formula, symmetry, case, experimental value, functional, remark, result
BrPPo, #156, -, -, rev-vdW-DF2, -, shear modulus (Hill average) 24.65 GPa; Young's modulus (Hill average) 63.09 GPa; elastic constant C11 83.59 GPa; elastic constant C12 22.26 GPa; elastic constant C13 36.07 GPa; elastic constant C33 74.18 GPa
CrB-type NbB, Cmcm, -, "band gap 0 eV (B_f, a metal, no gap)", LAK, -, calculated band gap 0.00 eV
Pd4RuSc5, #123, -, -, DFT (PBEsol), -, formation energy -0.85 eV per atom
AgTlMnTe2, F222, at 1 GPa, -, HSE06 hybrid DFT, -, volume 28.8 Å³ per atom
SnTe4W, #8, -, -, HSE03, -, calculated band gap 0.00 eV
Ag2LiRbTe2, #164, -, -, PET-MAD-S 1.6 (machine-learned potential), without LO-TO splitting, highest zone-center phonon 188 cm⁻¹
RbKAgSb, P-6m2, -, -, r2SCAN meta-GGA, -, formation energy -0.38 eV per atom
ScTa2Ga4, I4/mmm, +1.5% biaxial strain in the (001) plane, -, SevenNet-l3i5 (machine-learned potential), -, "energy relative to the unstrained cell 4.179 meV/atom; mean in-plane stress, positive in tension 2.484 GPa"
Zn7CuO8, P4/mmm, -1% biaxial strain in the (110) plane, -, r2SCAN meta-GGA, -, magnetic moment 0.06 μB per atom
antifluorite ORb2, #225, at p = 0.5 GPa, ORb2 (Fm-3m) at ambient pressure: volume 25.52 Å³/atom (diffraction), optB88-vdW, -, volume 25.5 Å³ per atom
Hf2NZr, #129, -, -, DFT (PBEsol), -, density of states within about 0.2 eV of the Fermi level 0.705 states/eV per atom; shear modulus (Hill average) 82.61 GPa; Young's modulus (Hill average) 209.0 GPa; elastic constant C11 267.2 GPa; elastic constant C12 103.3 GPa; elastic constant C13 100.4 GPa
Ir3RuSe8, #148, -, -, revTPSS, -, density of states within about 0.4 eV of the Fermi level 0.652 states/eV per atom